Calculations on hafnium dioxide (HfO₂) [Pa-3] (under an applied pressure of 3 GPa) with LAK yield a cell volume per atom of 11.4 Å³/atom. As measured, HfO2 (P21/c) at ambient pressure has a volume of 11.53 Å³/atom (diffraction).
Calculations on CsHg4As3 [P4/mmm] with HSEsol yield a calculated electronic band gap of 0.00 eV.
With LDA+U, we obtain for PZT 50/50 (Pb₂ZrTiO₆) [Amm2] a m_h* (harmonic average over directions) of 0.539 m₀.
With PET-OMat-S (machine-learned potential), we obtain for Na₄NiPdAs₄ [C2/m] an E_form of -0.39 eV/atom.